Simulation summary

At the TPSS level, a neutral interstitial Cu atom in GeSi2N4 (space group Cc, #9) (28-atom cell, chemical potentials of the pure elements) (remark: doubtful: it includes the strain energy of another functional's geometry) shows a defect formation energy of 7.12 eV.
At the PBE level, Mo2CoS4 (001) (space group C2/m, #12) (film thickness 16.1 Å) shows a work function of 5.03 eV.
According to vdW-DF-C09, Rh2O3(II)-type indium(III) oxide (100) (film thickness 4.0 Å) has an electron affinity of 5.19 eV. In experiments on In2O3 (Ia-3), the electron affinity is 4.5 eV.
According to PBE, the neutral O vacancy (site 2 of 2) in BaSr2Ti3O9 (space group P-3m1, #164) (30-atom supercell) has a mean outward shift of the defect site's first shell of neighbours of 0.188 Å and a largest shift of a host atom of 0.190 Å.
At the LDA level, an ultrathin sheet of HfTiSe4 (space group C2/m, #12) (2 layers thick) shows a work function of 5.60 eV.
At the PBE+D4 level, a neutral interstitial Li atom in Ga2Al2N3P (space group P3m1, #156) (32-atom cell, chemical potentials of the pure elements) (remark: doubtful: it includes the strain energy of another functional's geometry) shows a defect formation energy of 1.58 eV.
According to SevenNet-0 (machine-learned potential), ZnCd2Sb2P4 (space group P-42m, #111) has an energy of formation of 0.16 eV per atom.
At the PBE level, a Pt substitutional on Ir in C15 CaIr2 (space group Fd-3m, #227) (1 out of 16) shows a density of states within about 0.4 eV of the Fermi level of 0.832 states/eV per atom.
At the PBEsol level, a neutral Ti-on-Hf antisite defect in HfZr2TiN4 (space group P2/m, #10) (32-atom supercell) shows a density of states within about 0.4 eV of the Fermi level of 0.372 states/eV per atom.
At the rSCAN level, the neutral S vacancy (site 2 of 3) in Zr2S3Se (space group P3m1, #156) (24-atom supercell) (remark: doubtful: the moment doesn't fit the electron count, so bands are partly filled on this k-mesh) shows a net spin moment of the cell of 1.766 μB and a largest spin moment on one atom of 0.240 μB.
At the PET-OMAD-S (machine-learned potential) level, Pb2SSe (10-10) (space group R-3m, #166) (film thickness 3.7 Å) shows a surface energy of 0.48 J/m².
At the PET-OMAD-S (machine-learned potential) level, a W substitutional on Nb (4-fold site) in Nb8N5 (space group Cmmm, #65) (1 out of 16) shows a substitution energy of 1.46 eV.
According to PBEsol, beta-silicon nitride (0001) (film thickness 4.4 Å) has a theoretical smallest direct gap of 1.329 eV. As measured, bulk Si3N4 (c (cubic), Fd-3m) has a band gap of 4.8 eV.
At the PBE+D3 level, InGaAsSb (11-20) (space group P3m1, #156) (film thickness 6.6 Å) shows an ionization potential of 4.92 eV.
At the PBE level, hafnium oxysulfide (001) (space group P213, #198) (film thickness 11.3 Å) (remark: doubtful: it includes the strain energy of another functional's geometry) shows a surface energy of 1.53 J/m².
At the PBEsol level, NbMoAl10 (space group R-3, #148) shows an energy of formation of -0.25 eV per atom.
According to HSE03, B4 magnesia (10-10) (film thickness 14.3 Å) has a theoretical smallest direct gap of 4.258 eV. Experiment gives bulk MgO (rock salt, Fm-3m) a band gap of 7.83 eV.
At the PBEsol level, TiMoN2 (11-20) (space group P-6m2, #187) (film thickness 5.7 Å) shows a surface energy of 2.47 J/m².
According to PBEsol, the (10-10) surface of NiAg (space group R-3m) (6.2 Å film) has a surface energy of 1.40 J/m².
At the LDA level, IrPd2NiGe2 (space group P-4m2) (remark: doubtful: it includes the strain energy of another functional's geometry) shows an energy of formation of -0.33 eV per atom.
According to MACE-MPA-0 (machine-learned potential), Y6Fe3Cu (space group P-3) has a transverse speed of sound in a polycrystal of 1.930 km/s and an elastic Debye temperature of 226.2 K.
According to PBE, a Ga substitutional on Sn in SnSi3Ge4 (space group Amm2, #38) (-2% biaxial strain in the (001) plane, 1/4 doping) has a substitution energy of -0.34 eV.
At the PBE level, SnGe (space group P21/m, #11) shows a shortest distance between two atoms other than H of 2.518 Å.
At the PBE level, RhPt (space group R-3m, #166) shows a volume of 14.8 Å³ per atom.